Simulation summary

Compound, Space group, System, Method, Remark, Result, lab value
orthorhombic zinc molybdate (ZnMoO4), "Cmcm, No. 63", -, WC, -, calculated smallest direct gap 3.653 eV, "ZnMoO4 (wolframite, P2/c): band gap = 3.22 eV"
monoclinic tellurium dioxide (TeO2), "C2/c, No. 15", -, r2SCAN+D3(BJ), -, calculated band gap 3.0 eV, "TeO2 (P43212): band gap = 3.69 eV (powder, 295 K, diffuse reflectance)"
L21 SnCuNi2, -, -, r2SCAN+rVV10, -, volume 13 Å³ per atom, volume = 13.05 Å³/atom (diffraction)
monoclinic W5Ta2Ti, "Pm, No. 6", -, HSE, -, formation energy 0.0 eV per atom, -
tetragonal NbTiAs, "P4/nmm, No. 129", -, HSE, -, formation energy -0.6 eV per atom, -
rhombohedral ScYN2, "R-3m, No. 166", -, HSE, -, calculated band gap 1.0 eV, -
In3As2Sb, P-3m1, -, RPA@r2SCAN, -, formation energy -0.1 eV per atom, -
orthorhombic Ni5PdFe3Mn, "Pmm2, No. 25", -, DFT-LDA, -, density of states within about 0.2 eV of the Fermi level 1.188 states/eV per atom; spin polarisation near the Fermi level -2.32 %; largest spin moment on one atom 2.555 μB, -
tetragonal Fe2CaSrO4, "I4/mmm, No. 139", -, GGA-PBEsol, -, density of states within about 0.2 eV of the Fermi level 0.469 states/eV per atom; spin polarisation near the Fermi level -55.01 %; largest spin moment on one atom 2.634 μB, -
triclinic C30H12S4, "P-1, No. 2", -, r2SCAN+D3(BJ), -, shear modulus (Hill average) 2.44 GPa; Young's modulus (Hill average) 6.64 GPa; Poisson's ratio (Hill average) 0.363, -
Pd7In, I4/mmm, at 5 GPa, LDA (VWN), -, density of states within about 0.2 eV of the Fermi level 1.272 states/eV per atom, -
monoclinic NiIr7Ge4, "C2/m, No. 12", -, r²SCAN, -, density of states within about 0.4 eV of the Fermi level 0.553 states/eV per atom, -
tetragonal Ni3Ir5, "I-4m2, No. 119", (001) in-plane biaxial strain of -1.6%, HSE, -, calculated band gap 0.0 eV, -
tetragonal RhRuTi6, "I4/mmm, No. 139", -, PET-OMat-S (machine-learned potential), -, shear modulus (Hill average) 61.77 GPa; Young's modulus (Hill average) 161.3 GPa; elastic constant C11 208.1 GPa; elastic constant C12 112.4 GPa; elastic constant C13 103.9 GPa; elastic constant C33 191.7 GPa, -
rhodplumsite (Pb2Rh3S2), -, -, rVV10+SOC, -, density of states within about 0.2 eV of the Fermi level 0.556 states/eV per atom, -
monoclinic C4O2Te4, "P2_1/c, No. 14", -, HSE06+D3, -, calculated band gap 2.3 eV, -
monoclinic VBaI4, "P2/m, No. 10", -, HSE06+D3(BJ), -, magnetic moment 0.5 μB per atom, -
tetragonal Mg5Se4Te, "I4/mmm, No. 139", -, r²SCAN, -, density 4.333 g/cm³; mean distance to the nearest neighbour 2.703 Å; lattice constant a 3.950 Å; lattice constant c 27.76 Å; mean distance from the Mg site to its 6 nearest neighbours 2.788 Å, -
orthorhombic AuCs3Ge4, "Pmmn, No. 59", -, HSE06@PBE, -, calculated band gap 1.3 eV, -
C14H8S6, P21/c, -, r2SCAN+D3(BJ), -, electron effective mass 2.39 electron masses, -
rhombohedral InMg2N, "R-3m, No. 166", -, DFT-LDA, -, elastic Debye temperature 376.6 K, -
Mo2S2SeTe, -, sheet, r2SCAN+rVV10, doubtful: it includes the strain energy of another functional's geometry, formation energy -0.7 eV per atom, -
orthorhombic Rb3CsP2Br10, "Pmm2, No. 25", lattice parameters set to CsRb3P2Cl10 values, HSE, -, bulk modulus 21 GPa, -
monoclinic C8H18N2Te4, "C2/m, No. 12", under an applied pressure of 0.5 GPa, TASK, -, hole mass (harmonic mean over directions) 2.272 m_e, -